[DFT-HSE06] Br4 Li1 Na1 Sr1 (Cm, #8), P = 3 GPa: calculated E_gap = 5.6 eV
[QSGW] InAlP2 (P-4m2), +3% biaxial strain in the (100) plane: calculated E_gap = 2.1 eV; vs measured: In0.5Al0.5P (zincblende random alloy, F-43m): smallest direct gap = 2.6 eV (film, low-temperature optical absorption)
[DFT-r2SCAN] Ca1 La2 N1 Pt1 (P4/mmm, #123): calculated E_gap = 0.0 eV
[DFT-HSE06] Ga3 Hf2 Ir3 Mg3 Ti1 (Imm2, #44): calculated E_gap = 1.5 eV
[AM05] InSc (P4/mmm): calculated E_gap = 0.0 eV
[B3LYP] C1 N2 O2 Y2 (P-3m1, #164), using the Lu₂CN₂O₂ cell parameters: calculated E_gap = 5.7 eV
[DFT-HSE06] Al1 As3 Ga3 P1 (Pmm2, #25), (001)-plane biaxial strain: +1.5%: calculated E_gap = 1.7 eV
[evGW0@r2SCAN] Bi1 S2 Tl1 (R3m, #160): calculated E_gap = 1.2 eV; vs measured: Bi1 S2 Tl1 (R-3m): band gap = 0.4 eV
[HISS] Cd1 K1 Li1 O2 (C2/m, #12): calculated E_gap = 3.3 eV
[MS2] Li1 Pb1 Pd1 Y1 (F-43m, #216), using the LiYPdSn cell parameters: calculated E_gap = 0.3 eV
[DFT-HSE06] Be1 Rb1 Sb1 (P-6m2, #187): calculated E_gap = 1.3 eV
[HLE16] Al1 B1 Ga2 P4 (Amm2, #38), under uniaxial strain of -4.5% in the [010] direction: calculated E_gap = 1.3 eV
[N12-SX] Br6 Hg1 Rb1 Sc1 (P312, #149): calculated E_gap = 3.1 eV
[PBE0-1/3] Cu2 S2 Si1 Te1 (Imm2, #44): calculated E_gap = 2.8 eV
[DFT-HSE06] MgHg4Te5 (R3m): calculated E_gap = 0.3 eV
[N12] Ca1 O1, (111)-plane biaxial strain: -0.8%: calculated E_gap = 3.6 eV; vs measured: unstrained Ca1 O1 (NaCl type, Fm-3m): band gap = 7.0 eV (approximate value)
[DFT-PBEsol] In3Al2N3As2 (R3m), at 1.5 GPa: calculated E_gap = 0.0 eV
[SCAN] Ge1 Pt1 Zr1 (P-6m2, #187): calculated E_gap = 0.0 eV
[DFT-HSE06] Ga3Al4Sb7 (I-4m2): calculated E_gap = 1.4 eV
[DFT-HSE06] Ba1 Ca1 O6 Ra1 Se1 (F-43m, #216), using the BaRaCaTeO₆ cell parameters: calculated E_gap = 3.5 eV
[r2SCAN+D3(BJ)] S2 Se2 Ta1 W1 (P-6m2, #187): calculated E_gap = 0.0 eV
[r2SCAN+D3(BJ)-ATM] BaAlGaSiSe6 (P1): calculated E_gap = 2.8 eV
[r2SCAN+D3(BJ)] geikielite (MgTiO₃), under uniaxial strain of -3.6% in the [1-100] direction: calculated E_gap = 3.9 eV; vs measured: unstrained MgTiO3 (geikielite, R-3): band gap = 3.7 eV
[r2SCAN+D3(BJ)] K2 Se2 Zn1 (Ibam, #72): calculated E_gap = 2.9 eV; vs measured: band gap = 3.4 eV (powder, diffuse reflectance)
[HSE12] GaAl5As6 (C222), on the lattice of GaAl5P6: calculated E_gap = 2.1 eV
[DD-r2SCANH] Br2 Cl3 I1 Rb2 S1 (Fmm2, #42), using the Cs₂SICl₃Br₂ cell parameters: calculated E_gap = 3.1 eV
[r2SCAN50] Al1 Te1 (R3m, #160): calculated E_gap = 3.4 eV
[DFT-HSE06] LiRh2Al (Fm-3m): calculated E_gap = 0.0 eV
[DFT-HSE06] Ca1 Mo2 O4 (I4₁/amd, #141), uniaxial [100] strain of +3.6%, laterally clamped: calculated E_gap = 2.2 eV
[r2SCAN-L] Ca2 Mg1 Te3 (Cc, #9): calculated E_gap = 3.1 eV
[DFT-PBEsol] O2 P1 Se1 Ti4 (P-6m2, #187): calculated E_gap = 0.0 eV
[PBEsol+D3(BJ)] wurtzite BeO (P6₃mc, #186), +6.75% shear deformation between [1-100] and [11-20]: calculated E_gap = 7.5 eV; vs measured: unstrained BeO (P63mc): band gap = 10.4 eV